Calculated properties

HSEsol run on delafossite CuInO2 in R-3m finished: theoretical band-gap energy = 1.79 eV
r²SCAN+D3 run on Sr2SnSe5 in P21212 finished: theoretical band-gap energy = 1.32 eV
HSE06+D3 run on EuVO4 (europium orthovanadate) in I4_1/amd finished: theoretical band-gap energy = 3.60 eV
an optimally tuned hybrid with spin-orbit coupling run on CdCl2 in R-3m, on the r2SCAN+rVV10 structure finished: theoretical band-gap energy = 6.50 eV [expt.: band gap = 6.4 eV (single crystal, near-normal-incidence reflectance)]